Simulation summary

crystal; symmetry; case; method; optical permittivity ε_opt; measured
magnesite (MgCO3); -; -; DFT (LDA); 2.85; -
rhombohedral Cr2O3; R-3c; -; RPBE; 9.22; electronic permittivity = 6.5 (square of refractive index)
layered perovskite Ti2Nd2O7; -; -; PBE0; 4.64; -
chalcopyrite ZnSiP2; -; -; RPBE; 10.4; electronic permittivity = 9.68 (along c, 300 K, infrared reflectivity)
Ca2AlNbO6; P21/c; -; revPBE; 4.57; -
Ca2AlTaO6; P21/c; -; B3LYP; 3.81; -
antifluorite Mg2Si; -; -; HSEsol; 12.9; electronic permittivity = 13.3 (300 K, quoted from Madelung's handbook)
rock-salt CaS; -; geometry optimized at the r²SCAN+rVV10 level; DFT-r2SCAN; 4.61; -